We ran PET-OMAD-S (machine-learned potential) on PbSb2O6-type SrSb₂O₆ and found that its mean atomic volume is 14.6 Å^3/atom. In the lab, it shows a volume of 14.35 Å³/atom (294 K, diffraction). We ran r2SCAN on otavite (CdCO3) (R-3c) and found that its mean atomic volume is 11.6 Å^3/atom. In the lab, it shows a volume of 11.39 Å³/atom (diffraction). When BN (P6̄m2) (+3% biaxial strain in the (0001) plane) is calculated with rev-vdW-DF2, the mean atomic volume is 9.4 Å^3/atom. In the lab, unstrained BN (F-43m) shows a volume of 5.91 Å³/atom (diffraction). We ran PBE on wurtzite SiGe (P63mc) (+3.6% biaxial strain in the (0001) plane) and found that its mean atomic volume is 23.5 Å^3/atom. We ran Stillinger-Weber (force field) on sphalerite (ZnS) (+1% uniaxial strain along [111]) and found that its mean atomic volume is 19.8 Å^3/atom. In the lab, unstrained ZnS (F-43m) shows a volume of 19.84 Å³/atom (diffraction). We ran PBEsol on AuCd (P63/mmc) and found that its mean atomic volume is 21.6 Å^3/atom. Experimentally, AuCd (Pm-3m) has a volume of 18.30 Å³/atom (diffraction). When VWCS (R3m) is calculated with PET-MAD-S 1.6 (machine-learned potential), the mean atomic volume is 12.5 Å^3/atom. When rock-salt InN (Fm-3m) is calculated with WC, the mean atomic volume is 12.5 Å^3/atom. Experimentally, InN (P63mc) has a volume of 15.39 Å³/atom (diffraction). When D022 NbAl₃ (I4/mmm) is calculated with r2SCAN, the mean atomic volume is 15.8 Å^3/atom. We ran PET-OMAD-S (machine-learned potential) on Nb (Im-3m) (at 6 GPa) and found that its mean atomic volume is 16.9 Å^3/atom. In the lab, Nb (Im-3m) at ambient pressure shows a volume of 17.98 Å³/atom (diffraction). When K₃AgBr₄ (Pm3̄m) is calculated with PET-OMAD-S (machine-learned potential), the mean atomic volume is 31.3 Å^3/atom. When LaAuGe (P6₃mc) is calculated with PBE, the mean atomic volume is 24.1 Å^3/atom. When LaAuGe (P63mc) is measured, the volume is 23.45 Å³/atom (diffraction). When B1 CaO (+2.4% biaxial strain in the (001) plane) is calculated with PBEsol, the mean atomic volume is 14.1 Å^3/atom. Measurements on unstrained CaO (Fm-3m) find a volume of 13.91 Å³/atom (diffraction). We ran PBEsol on ScGaN₂ (P3m1) and found that its mean atomic volume is 12.8 Å^3/atom. When GaBNP (P3m1) (+3.6% biaxial strain in the (0001) plane) is calculated with AM05, the mean atomic volume is 12.5 Å^3/atom. We ran PBE+D4 on hcp Cd (P63/mmc) (at 1 GPa) and found that its mean atomic volume is 21.0 Å^3/atom. Measurements on Cd (P63/mmc) at ambient pressure find a volume of 21.59 Å³/atom (diffraction). We ran GFN1-xTB (tight binding) on zinc-blende InP (F-43m) (at 8 GPa) and found that its mean atomic volume is 24.3 Å^3/atom. Experiment gives InP (F-43m) at ambient pressure a volume of 25.41 Å³/atom (diffraction). We ran PET-OMat-S (machine-learned potential) on α-Hf and found that its mean atomic volume is 22.4 Å^3/atom. Experiment gives Hf (P63/mmc) a volume of 22.35 Å³/atom (diffraction). When cubic HgF₂ is calculated with PET-OMAD-S (machine-learned potential), the mean atomic volume is 14.1 Å^3/atom. In the lab, it shows a volume of 14.17 Å³/atom (diffraction). We ran PBEsol on AlB₃N₄ (P4̄3m) and found that its mean atomic volume is 7.0 Å^3/atom. We ran TPSS on AgMo3 (Pm-3m) and found that its mean atomic volume is 15.7 Å^3/atom. When Mg3Sn2S2 (R-3m) is calculated with PBE, the mean atomic volume is 23.3 Å^3/atom. When wurtzite ZnO (+0.75% biaxial strain in the (0001) plane) is calculated with PBEsol, the mean atomic volume is 11.9 Å^3/atom. Measurements on unstrained ZnO (P63mc) find a volume of 11.80 Å³/atom (diffraction). When ScInN₂ (R3̄m) is calculated with MACE-MPA-0 (machine-learned potential), the mean atomic volume is 12.2 Å^3/atom. We ran r²SCAN+rVV10 on wurtzite InSb (P6₃mc) (started as wurtzite) and found that its mean atomic volume is 34.8 Å^3/atom. Experiment gives InSb (F-43m) a volume of 33.85 Å³/atom (diffraction). We ran PBEsol on PbS (P6₃/mmc) and found that its mean atomic volume is 26.0 Å^3/atom. When PbS (Fm-3m) is measured, the volume is 26.15 Å³/atom (diffraction). When zinc blende GaAs is calculated with r2SCAN, the mean atomic volume is 22.8 Å^3/atom. In the lab, GaAs (F-43m) shows a volume of 22.59 Å³/atom (diffraction). We ran PBE on HfRuPtSi₂ (I4̄m2) and found that its mean atomic volume is 15.7 Å^3/atom. We ran rev-vdW-DF2 on NbO (Pm-3m) (at 6 GPa) and found that its mean atomic volume is 12.2 Å^3/atom. Measurements on NbO (Pm-3m) at ambient pressure find a volume of 12.44 Å³/atom (diffraction). We ran LDA on Heusler ScNi₂Sn and found that its mean atomic volume is 14.2 Å^3/atom. As measured, ScNi2Sn (Fm-3m) has a volume of 15.10 Å³/atom (diffraction). When RuAgCu2 (P4/mmm) is calculated with MACE-MPA-0 (machine-learned potential), the mean atomic volume is 14.0 Å^3/atom. When PtCoO₂ delafossite (+4.5% biaxial strain in the (0001) plane) is calculated with PBEsol, the mean atomic volume is 10.8 Å^3/atom.